tetragonal Ge3 Ni2 Pt1 (P4/mmm) was studied in r²SCAN, where its min. optical phonon freq. at Γ (imag. as negative) equals 29.83 cm^-1. As measured, unstrained Ni3In (P63/mmc) has a band gap of 0 eV (a metal, no gap). Within HSE06, Ni3In (Pm-3m) (+2.4% uniaxial strain along [001]) is found to have a theoretical electronic band gap of 0.00 eV. Sr2Ag3In (Cm) (on the lattice of Ba2Ag3In) was studied in BLYP, where its D(E) averaged from about 0.2 eV below to about 0.2 eV above EF equals 0.595 states/eV per atom. orthorhombic Al2 In1 N1 P2 (Imm2) was studied in AM05, where its volume per atom equals 18.4 A^3/atom.